Simulation summary

rock-salt NSc, [001], [110] shear strain component = +0.75% by DFT-HSE06 -> computed smallest direct gap 2.001 eV; vs expt.: unstrained NSc (rock-salt, Fm-3m): smallest direct gap 2.1 eV
cubic BiLi3, ε_[111] = -1.5%, uniaxial by PET-OMat-S (machine-learned potential) -> energy relative to the unstrained cell 1.063 meV/atom, uniaxial stress, positive in tension -1.232 GPa
I6K4Pb (Pbam) by MACE-MPA-0 (machine-learned potential) -> volume 44.6 Å³/atom
Rb4S4Sn (P-43m), lattice parameters set to Cs4SnS4 values by PET-MAD-S 1.6 (machine-learned potential) -> bulk modulus 6 GPa
MoN2Zr3 (Imm2) by DFT-PBE -> volume 15.4 Å³/atom
AlCo4Ni2Pt (R-3m) by EAM (force field) -> lowest optical phonon at the zone centre (negative if imaginary) 100.1 cm⁻¹
spinel Ga2MgO4 (Fd-3m) by MACE-MPA-0 (machine-learned potential) -> bulk modulus 159 GPa; vs expt.: bulk modulus 192 GPa (spinel, single crystal, 298 K, calculated from measured stiffnesses)
YNbO4 (Cmmm), at 12 GPa by GW (G₀W₀@LDA) -> computed band gap 3.92 eV; vs expt.: YNbO4 (monoclinic fergusonite, C2/c) at ambient pressure: band gap 4.55 eV (powder, UV-vis diffuse reflectance)
Mg2HgS2Se (P3m1) by DFT-PBEsol -> elastic constant C13 38.34 GPa, elastic constant C33 84.61 GPa, elastic constant C44 13.76 GPa, Poisson's ratio (Hill average) 0.367, longitudinal speed of sound in a polycrystal 4.138 km/s, transverse speed of sound in a polycrystal 1.895 km/s
bcc Ta by SCAN -> bulk modulus 212 GPa; vs expt.: bulk modulus 193 GPa
Co3Cu2Pd (P3m1) by DFT-PBEsol -> formation energy 0.11 eV/atom
ordered Mg0.5Cd0.5Te (P3m1) by DFT-PBEsol (remark: without LO-TO splitting) -> highest zone-center phonon frequency 245 cm-1
GaTe, 2D form, biaxially strained in plane by +0.75% by PET-OMat-S (machine-learned potential) -> lowest optical phonon at the zone centre (negative if imaginary) 41.85 cm⁻¹
C4Si3V (P3m1), lattice parameters set to NbSi3C4 values by DFT-PBEsol -> mean distance to the nearest neighbour 1.927 Å, mean distance from the V site to its 4 nearest neighbours 1.994 Å
CsCl-type BrCs (Pm-3m), (110)-plane biaxial strain: +1.2% by DFT-PBEsol -> volume 38.9 Å³/atom
ClK, at 8 GPa by PW91 -> volume 24.8 Å³/atom; vs expt.: ClK (Fm-3m) at ambient pressure: volume 30.94 Å³/atom (diffraction)
Au5In (Pmm2) by MS2 -> computed band gap 0.00 eV
Mn2P2S3Se3 (Cm), (001)-plane biaxial strain: -1.5% by PBE0 -> net magnetic moment 0.00 μB/atom
C (Fd-3m), +3% (110) biaxial strain, out-of-plane dimension fixed by DFT-PBE -> energy relative to the unstrained cell 35.50 meV/atom, mean in-plane stress, positive in tension 32.19 GPa
Al5AsNP3 (Cm) by DFT-PBE -> formation energy -0.61 eV/atom
ordered Ga0.25In0.75N (Pm), +2% (001) biaxial strain, out-of-plane dimension fixed by GFN1-xTB (tight binding) -> energy relative to the unstrained cell 7.345 meV/atom, mean in-plane stress, positive in tension 3.478 GPa
GdLiAl3 (I4mm), on the lattice of GdCuAl3 by DFT-PBEsol -> net magnetic moment 1.41 μB/atom
AsBrW (P-6m2) by rev-vdW-DF2 -> density of states within about 0.2 eV of the Fermi level 0.757 states/eV per atom
Cl2InSe2Y, 2D form, lattice parameters set to YInTe2Cl2 values by RPBE -> computed smallest direct gap 2.422 eV
Ag6AsPS6 (R3), ε_[0001] = +2.4%, uniaxial by PET-OMAD-S (machine-learned potential) -> volume 20.3 Å³/atom
CCsNS (Pnma), [010], [001] shear strain component = +2.4% by DFT-PBEsol -> static dielectric constant 6.0
CO6Si2 (C222) by HSE06@PBE -> computed band gap 7.82 eV
α-Ti (P63/mmc), ε_[11-20] = +1.5%, uniaxial by DFT-PBEsol -> lattice constant c 4.559 Å, density 4.756 g/cm³, mean distance to the nearest neighbour 2.826 Å, shortest distance from Ti to its first shell of neighbours 2.826 Å, longest distance from Ti to its first shell of neighbours 2.940 Å, mean transverse strain -0.501 %; vs expt.: unstrained Ti (hcp (A3), P63/mmc): a = 2.95, c = 4.7 Å; unstrained Ti (α, hexagonal, P63/mmc): density 4.5 g/cm³
GeSc2Te4, 2D form by DFT-PBE (remark: doubtful) -> work function 4.84 eV
Zr2AsN2 (I4/mmm), at 2 GPa by DFT (LDA) -> lowest optical phonon at the zone centre (negative if imaginary) 44.95 cm⁻¹
Au5Sr (P6/mmm), +1.5% uniaxial deformation along [0001], cell otherwise fixed by DFT-PBE -> mean distance to the nearest neighbour 2.933 Å, shortest distance from Sr to its first shell of neighbours 3.285 Å, longest distance from Sr to its first shell of neighbours 3.707 Å
Cr2CuF8Na (Immm) by DFT-PBE -> largest spin moment on one atom 2.873 μB